{"compound": "CuAgSe4O10", "space_group": "P-1", "method": "rVV10", "average volume per atom [Å³/atom]": 14.9}
{"compound": "ScPt5Si", "space_group": "P4/mmm", "method": "PET-MAD-S 1.6 (machine-learned potential)", "average volume per atom [Å³/atom]": 15.7}
{"compound": "CrB-type YSi", "space_group": "Cmcm", "system": "[100] axis strained uniaxially by +0.8%", "method": "OFR2", "average volume per atom [Å³/atom]": 21.4}
{"compound": "PtMn", "space_group": "Pm-3m", "method": "BEEF-vdW", "remark": "not the ground state", "average volume per atom [Å³/atom]": 15.6, "lab value": "PtMn (P4/mmm): volume = 14.66 Å³/atom (diffraction)"}
{"compound": "LiTeF6", "space_group": "Fm-3m", "method": "SevenNet-0 (machine-learned potential)", "average volume per atom [Å³/atom]": 16.6}
{"compound": "Ag3PO4", "space_group": "P-3m1", "system": "[11-20] axis strained uniaxially by -0.5%", "method": "PBEsol", "average volume per atom [Å³/atom]": 13.5, "lab value": "unstrained Ag3PO4 (P-43n): volume = 13.68 Å³/atom (diffraction)"}
{"compound": "Rb2Ag2SeTe", "space_group": "P-6m2", "method": "HISS", "average volume per atom [Å³/atom]": 32.5}
{"compound": "AgHfZn4", "space_group": "P6/mmm", "method": "PBEsol", "average volume per atom [Å³/atom]": 15.6}